compound & symmetry & case & method & remark & result & experiment \\
\hline
Sr₂AgO₂Br & R-3m & - & DSH & - & calculated band gap E_g 5.4 eV & - \\
hexagonal HgO & - & (11-20) biaxial strain, ε = +4.5% & HSE06+D3(BJ) & - & cell volume per atom 17 Å3/atom & unstrained HgO (Imm2): volume = 16.13 Å³/atom (diffraction) \\
Pd₃TeS₃Se₂ & Cm & at the lattice parameters of Pt₃TeS₃Se₂ & LDA & - & DOS within ~0.2 eV of E_F 0.410 states/eV per atom & - \\
La2NCl & R-3m & - & PBEsol & - & second-order elastic constant C13 62.51 GPa; second-order elastic constant C33 108.9 GPa; second-order elastic constant C44 56.22 GPa; direction-averaged Drude plasma frequency 3.036 eV; bare in-plane plasma frequency ω_p,ab 3.638 eV; Drude ħω_p (c-axis component) 1.088 eV & - \\
Ca4SbTe2Cl & I4/mmm & - & HSE06 & - & cell volume per atom 31 Å3/atom & - \\
Li3ScBi2 & P-3m1 & - & PBEsol & - & DOS within ~0.2 eV of E_F 0.170 states/eV per atom; G_Hill 29.34 GPa; Hill-averaged Young's modulus 71.65 GPa; second-order elastic constant C11 89.09 GPa; second-order elastic constant C12 19.68 GPa; second-order elastic constant C13 24.72 GPa & - \\
Cd2CoSn & P63/mmc & - & MACE-MPA-0 (machine-learned potential) & - & second-order elastic constant C44 34.53 GPa; VRH Poisson's ratio 0.325; longitudinal acoustic velocity (polycrystalline average) 3.736 km s⁻¹; S-wave velocity of the polycrystalline material 1.904 km s⁻¹; elastic-constant Debye temperature T_D 238.0 K & - \\
MgZnO2 & P-4m2 & - & PBEsol0+SOC & - & calculated band gap E_g 4.3 eV & Mg0.5Zn0.5O (alloy): band gap = 4.5 eV (film, metastable solid solution) \\
intermetallic Sc₂MnNiAu₈ & I4/mmm & - & PET-OMat-S (machine-learned potential) & - & second-order elastic constant C44 35.65 GPa; VRH Poisson's ratio 0.398; longitudinal acoustic velocity (polycrystalline average) 3.337 km s⁻¹; S-wave velocity of the polycrystalline material 1.372 km s⁻¹; elastic-constant Debye temperature T_D 177.8 K & - \\
ordered Sn₀.₄Ge₀.₂Si₀.₄ & R-3m & (0001) biaxial strain, ε = +1.6% & r²SCAN & - & DOS within ~0.2 eV of E_F 0.075 states/eV per atom; elastic strain energy 5.265 meV atom⁻¹; mean in-plane stress σ_∥ (positive = tensile) 2.039 GPa & - \\
In₂GaAsPSb & Cm & - & PET-MAD-S 1.6 (machine-learned potential) & - & formation energy -0.3 eV atom⁻¹ & - \\
barium silver phosphide Ba₂AgP & R-3m & - & PBEsol on HSE06 bands + SOC & - & directionally averaged electron mobility at room temperature 130.7 cm² V⁻¹ s⁻¹; electron mobility perpendicular to the c axis at room temperature 135.0 cm² V⁻¹ s⁻¹; electron mobility along the c axis at room temperature 122.0 cm² V⁻¹ s⁻¹ & - \\
Cs2SeI4 & I4/mmm & - & HISS & - & calculated direct band gap 3.028 eV; G_Hill 4.01 GPa; Hill-averaged Young's modulus 10.05 GPa; second-order elastic constant C11 11.17 GPa; second-order elastic constant C12 3.62 GPa; second-order elastic constant C13 4.93 GPa & - \\
SiS₂ & P3₂21 & 3 GPa & LDA & - & cell volume per atom 19 Å3/atom & SiS2 (I-42d) at ambient pressure: volume = 21.34 Å³/atom (diffraction) \\
magnesium indium tin oxide MgIn₂SnO₆ & R3 & under uniaxial strain of -0.5% in the [1-100] direction & SCAN0 & - & calculated band gap E_g 4.5 eV & - \\
KF & Fm-3m & -0.8% biaxial strain in the (111) plane & PBEsol & - & elastic strain energy 0.611 meV atom⁻¹; mean in-plane stress σ_∥ (positive = tensile) -0.433 GPa & - \\
Sc₄AsSe₃ & Cmmm & (001) biaxial strain, ε = +2% & HSE06 & - & cell volume per atom 21 Å3/atom & - \\
intermetallic VMnGa & I4mm & - & PBEsol & - & compression modulus 200 GPa & - \\
H & P63/mmc & at 1 GPa & LDA & without LO-TO splitting & highest phonon wavenumber at q = 0 (without LO–TO splitting) 4155 1/cm & - \\
GeAs₄STe₆ & P-3m1 & - & HSE03 & - & calculated band gap E_g 0.4 eV & - \\
Ba₃P₂O₈ & R-3m & - & HSE06 & - & calculated band gap E_g 7.0 eV & - \\
tin bismuth telluride Sn₂Bi₂Te₅ & P-3m1 & - & rVV10 & without LO-TO splitting & highest phonon wavenumber at q = 0 (without LO–TO splitting) 131 1/cm & - \\
ordered InAs₀.₂Sb₀.₈ & I-4m2 & - & r²SCAN & - & cell volume per atom 34 Å3/atom & - \\
chalcopyrite MgSiP₂ & I-42d & under uniaxial strain of +1% in the [100] direction & r²SCAN & - & elastic strain energy 0.525 meV atom⁻¹; σ_uniaxial (tensile > 0) 0.821 GPa & - \\
intermetallic Ru₂CuAl₃ & P4/mmm & - & HSE12 & - & DOS within ~0.2 eV of E_F 0.196 states/eV per atom; G_Hill 112.8 GPa; Hill-averaged Young's modulus 280.2 GPa; second-order elastic constant C11 331.8 GPa; second-order elastic constant C12 130.8 GPa; second-order elastic constant C13 94.29 GPa & - \\
potassium yttrium bismuth sulfide K₂YBiS₄ & P2/m & - & PBEsol & - & mean clamped-ion dielectric constant 6.103; static refractive index n(0) averaged over directions 2.470 & - \\
iron tantalum oxide FeTaO₄ & F222 & - & vdW-DF-cx & - & maximum local spin moment 3.748 μB & FeTaO4 (P42/mnm): ordered moment = 2.96 μB (for Fe, 77 K) \\
Ni2PbO4 & Fd-3m & - & r²SCAN & without LO-TO splitting & highest phonon wavenumber at q = 0 (without LO–TO splitting) 568 1/cm & - \\
LuScB2O6 & R-3 & +0.5% uniaxial strain along [0001] & PBEsol & - & cell volume per atom 11 Å3/atom & - \\
tantalum vanadium germanide TaV₂Ge₆ & C222 & - & r²SCAN+SOC & - & DOS within ~0.2 eV of E_F 0.472 states/eV per atom & - \\
W2CuAl & Pmmm & on the lattice of Ti2CuAl & HSE12 & - & DOS within ~0.2 eV of E_F 0.372 states/eV per atom; mean Fermi velocity ⟨v_F⟩ 6.235 10⁵ m/s & - \\
SrGaPO & P3m1 & - & TM & - & electron effective mass m* 0.30 m₀ & - \\